According to HISS+SOC, a (010)-oriented slab of Pd4InSb3 (about 11 Å thick (on the ordered crystal's own axes), with P for the outermost Sb) has a computed band gap of 0.00 eV.
According to hybrid DFT (HSE06), the (010) surface plane of CdPb5S6 [C2/m] (18.5 Å film) has a computed band gap of 1.19 eV.
At the hybrid DFT (HSE06) level, monoclinic lead selenate shows a computed band gap of 5.13 eV. In the lab, it shows a band gap of 4.3 eV (powder, diffuse reflectance).
According to hybrid DFT (HSE06), PdPt2Zn2O8 [C2] has a computed band gap of 2.42 eV.
According to HISS, BiInS2 [C2/m] has a computed band gap of 0.00 eV.
At the hybrid DFT (HSE06) level, a (11-20)-oriented slab of Au2MgBa (about 14 Å thick (on the ordered crystal's own axes)) shows a computed band gap of 0.00 eV.
At the DFT-PBEsol level, the (110) surface of FeRhPdZn [F-43m] (8.4 Å film) shows a computed band gap of 0.00 eV.
According to hybrid DFT (HSE06), the (11-20) surface of InAl3Sb4 [R3m] (8.8 Å film) has a computed band gap of 1.33 eV.
At the hybrid DFT (HSE06) level, Pb8Sc3Zr5 [Cm] shows a computed band gap of 0.00 eV.
At the DFT (r2SCAN) level, the (0001) surface plane of BiGa3 [P63/mmc] (11.5 Å film) shows a computed band gap of 0.00 eV.
According to HSE12, the (11-20) surface of Pb4CdSTe4 [R-3m] (8.8 Å film) has a computed band gap of 1.78 eV.
At the PBEsol+D3(BJ) level, Cd2Mg2S3Se [Cm] shows a computed band gap of 1.68 eV.
According to hybrid DFT (HSE06), the (001) surface plane of FeHfGe [P4/nmm] (18.7 Å film) has a computed band gap of 0.00 eV.
According to hybrid DFT (HSE06), the (110) surface of Ga2PSb [I-42d] (4.1 Å film) has a computed band gap of 2.09 eV.
At the r²SCAN0 level, SnBaO2 [Pmmn] shows a computed band gap of 3.04 eV.
At the hybrid DFT (HSE06) level, orthorhombic perovskite CoNaF3 (remark: not the ground state) shows a computed band gap of 4.55 eV.
According to HISS, the (010) surface plane of CoRaN3 [C2/m] (8.9 Å film) has a computed band gap of 0.56 eV.
According to HISS, a 2D sheet of In2SiS3 [P-1] (3 layers) (remark: doubtful: the k-points may have missed a band edge, or a crossing of bands) has a computed band gap of 2.55 eV.
According to DFT (LDA), a 2D sheet of GaIn3Se4 [Pm] (1 layer) has a computed band gap of 1.43 eV.
According to HISS, the (100) surface plane of Zn5S2SeTe2 [I-4m2] (4.0 Å film) has a computed band gap of 2.97 eV.
At the vdW-DF2 level, a (100)-oriented slab of HfGe2BiO8 (about 10 Å thick, with Se for the outermost O) shows a computed band gap of 0.00 eV.
According to rev-vdW-DF2, SnSeS [Pc] has a computed band gap of 1.02 eV. Measurements on SnSeS (alloy, P-3m1) find a band gap of 1.59 eV (nanostructure, diffuse reflectance).
According to PBEsol+DMFT, Sn4Au2Ni [C2/m] has a computed band gap of 0.00 eV.
According to hybrid DFT (HSE06), the (11-20) surface plane of Ni2CoRu [P-6m2] (5.1 Å film) has a computed band gap of 0.00 eV.
At the hybrid DFT (HSE06) level, AgCo2Nb4 [Cmmm] shows a computed band gap of 0.00 eV.
According to DFT-PBEsol, Al2Ga3B3P8 [P222] has a computed band gap of 0.67 eV.
According to BLYP, the (100) surface plane of RuHfSi [Pnma] (6.4 Å film) has a computed band gap of 0.00 eV.
At the GAM level, the (11-20) surface plane of RuTaGe [P-6m2] (4.3 Å film) shows a computed band gap of 0.00 eV.
According to DFT (r2SCAN), the (100) surface plane of SnZn2SiAs4 [I-42m] (14.2 Å film) has a computed band gap of 0.42 eV.
At the hybrid DFT (HSE06) level, the (11-20) surface plane of Ga4InAs2Sb3 [R3m] (6.4 Å film) shows a computed band gap of 0.70 eV.
At the HISS level, the (001) surface plane of SnAgBa [P213] (14.5 Å film) shows a computed band gap of 0.00 eV.
According to hybrid DFT (HSE06), Sr2AgZn [Pm] has a computed band gap of 0.00 eV.